At the HSE level, SrNiO3 (P63mc) shows a mean atomic volume of 12.1 A^3/atom.
At the SG4 level, Ga$_{3}$Sc$_{2}$La (#123) shows a mean atomic volume of 20.4 A^3/atom.
At the HSE level, NbNi6Sn (P4/mmm) shows a mean atomic volume of 12.2 A^3/atom.
According to MS1, AgNaK$_{2}$F$_{6}$ (#225) has a mean atomic volume of 15.7 A^3/atom.
According to GGA-PBEsol, SnCuMg$_{2}$ (#216) has a mean atomic volume of 19.0 A^3/atom.
According to PET-MAD-S 1.6 (machine-learned potential), NbFr$_{2}$SeCl$_{5}$ (#107) has a mean atomic volume of 31.9 A^3/atom.
According to r²SCAN+SOC, Ta$_{2}$GeSi$_{3}$ (#99) has a mean atomic volume of 14.9 A^3/atom.
At the rVV10 level, MoAlOCl4 (C2/m) (remark: doubtful) shows a mean atomic volume of 22.1 A^3/atom.
According to rVV10, Ga$_{2}$Ti$_{6}$BC (#225) has a mean atomic volume of 15.0 A^3/atom.
As measured, CuAlSe2 (I-42d) has a volume of 21.54 Å³/atom (diffraction). At the WC level, CuAlSe2 (P42/m) shows a mean atomic volume of 24.9 A^3/atom.
At the GGA-PBEsol level, ZrTi (#51) shows a mean atomic volume of 19.6 A^3/atom.
At the HSE level, Zn$_{4}$PbS$_{4}$Te (#160) shows a mean atomic volume of 24.2 A^3/atom.
At the MS0 level, Pt3Hg2 (P-3m1) shows a mean atomic volume of 16.6 A^3/atom.
According to HSE, Zr$_{3}$P$_{4}$ (#220) has a mean atomic volume of 17.3 A^3/atom.
According to r²SCAN, NbSbO$_{5}$ (#85) has a mean atomic volume of 13.5 A^3/atom.
According to GGA-PBEsol, Ti7VC4 (R3m) has a mean atomic volume of 12.7 A^3/atom.
At the PBEsol+U level, ZrTiPb$_{2}$O$_{6}$ (#99) shows a mean atomic volume of 13.4 A^3/atom.
According to r²SCAN, Fr2SnCl4 (I4/mmm) has a mean atomic volume of 39.3 A^3/atom.
At the PET-OMAD-S (machine-learned potential) level, Ca$_{6}$S$_{5}$Se (#12) (at 6 GPa) shows a mean atomic volume of 20.9 A^3/atom.
At the vdW-DF2 level, Nb$_{2}$Ca$_{3}$O$_{8}$ (#166) shows a mean atomic volume of 15.4 A^3/atom.
According to PET-OMat-S (machine-learned potential), Al$_{3}$MoSc$_{4}$ (#139) has a mean atomic volume of 19.2 A^3/atom.
Experiment gives unstrained BiIn (P4/nmm) a volume of 29.88 Å³/atom (diffraction). According to r²SCAN-L, BiIn (#129) (+0.8% biaxial strain in the (001) plane) has a mean atomic volume of 31.9 A^3/atom.
At the AM05 level, TiHfB$_{4}$ (#191) shows a mean atomic volume of 9.0 A^3/atom.
At the r²SCAN level, MgGa2SnN4 (Pmm2) shows a mean atomic volume of 12.7 A^3/atom.
At the HISS level, AgAuCaBa (#216) shows a mean atomic volume of 30.2 A^3/atom.
According to SG4, MgSrO$_{2}$ (#141) has a mean atomic volume of 13.5 A^3/atom.
According to HSE12, La2PtAgZn4 (Amm2) has a mean atomic volume of 20.7 A^3/atom.
According to revTPSS, Mo2WB2 (P4/mbm) has a mean atomic volume of 11.4 A^3/atom.
At the WC level, ZnCd$_{2}$MgS$_{4}$ (#160) shows a mean atomic volume of 23.1 A^3/atom.
At the mBEEF level, HfTiOS (P63mc) shows a mean atomic volume of 13.0 A^3/atom.
According to r²SCAN+D3(BJ), Zr$_{3}$TiSSe$_{7}$ (#156) (-0.5% biaxial strain in the (0001) plane) has a mean atomic volume of 24.1 A^3/atom.
At the MACE-MPA-0 (machine-learned potential) level, GaCu$_{5}$ (#65) shows a mean atomic volume of 12.4 A^3/atom.